{"formula": "Si₆TaTiV", "sg": "P2", "xc": "DFT (PBE)", "density of states within about 0.2 eV of the Fermi level [states/eV per atom]": 0.293}
{"formula": "CrF₇Rb₃", "sg": "P4/mbm", "xc": "PBE+U", "volume [Å³ per atom]": 18.6, "lab value": "volume 17.53 Å³/atom (diffraction)"}